Simulation summary

## trigonal GeSi5 (P3m1, #156)
PET-OMAD-S (machine-learned potential) results
remark: without LO-TO splitting
ω_max(Γ): 495 1/cm

## trigonal PtTe2 (platinum ditelluride) (P-3m1, #164), -1.5% biaxial strain in the (10-10) plane
r2SCAN results
remark: without LO-TO splitting
ω_max(Γ): 172 1/cm

## cubic perovskite potassium magnesium fluoride (Pm-3m, #221), +1% biaxial strain in the (110) plane
RPBE results
remark: without LO-TO splitting
ω_max(Γ): 373 1/cm
lab value: KMgF3 (Pm-3m): highest zone-centre phonon 457 cm⁻¹ (at room temperature, by far-infrared reflectivity, on a single crystal)

## willemite-II Si3N4 (I-43d)
PBE results
remark: without LO-TO splitting
ω_max(Γ): 906 1/cm
lab value: Si3N4 (P63/m): highest zone-centre phonon 1047 cm⁻¹ (Raman)

## wurtzite BeO (P63mc), +1.6% biaxial strain in the (10-10) plane
Tersoff (force field) results
remark: without LO-TO splitting
ω_max(Γ): 1172 1/cm
lab value: unstrained BeO (bromellite, P63mc): highest zone-centre phonon 1097 cm⁻¹ (Raman)

## monoclinic W3Mo5 (C2/m, #12)
EAM (force field) results
remark: without LO-TO splitting
ω_max(Γ): 274 1/cm

## trigonal LuYO3 (P3m1, #156)
PBEsol results
remark: without LO-TO splitting
ω_max(Γ): 520 1/cm

## tetragonal palladium(II) fluoride
MACE-MPA-0 (machine-learned potential) results
remark: without LO-TO splitting
ω_max(Γ): 340 1/cm

## orthorhombic BaScO2I (Cmcm, #63)
SevenNet-0 (machine-learned potential) results
remark: without LO-TO splitting
ω_max(Γ): 577 1/cm

## tetragonal Ba3Ti2SnO9 (P4/mmm, #123)
rigid-ion Morse (force field) results
remark: without LO-TO splitting
ω_max(Γ): 705 1/cm

## rhombohedral GaF3 (gallium fluoride) (R-3c, #167)
PBEsol results
remark: without LO-TO splitting
ω_max(Γ): 640 1/cm

## cubic Mg3ZnO4 (Pm-3m, #221), -1% biaxial strain in the (001) plane
LDA results
remark: doubtful; without LO-TO splitting
ω_max(Γ): 547 1/cm

## PbSe (P63/mmc)
r2SCAN results
remark: without LO-TO splitting
ω_max(Γ): 121 1/cm

## Sn2HfZrO6 (P4/mmm)
MACE-MPA-0 (machine-learned potential) results
remark: without LO-TO splitting
ω_max(Γ): 745 1/cm

## orthorhombic EuPtAlGe2 (Imm2, #44)
MACE-MPA-0 (machine-learned potential) results
remark: without LO-TO splitting
ω_max(Γ): 300 1/cm

## tetragonal TiHfCN (P4/mmm, #123), +2% biaxial strain in the (001) plane, other dimensions held
PBE results
remark: without LO-TO splitting
ω_max(Γ): 604 1/cm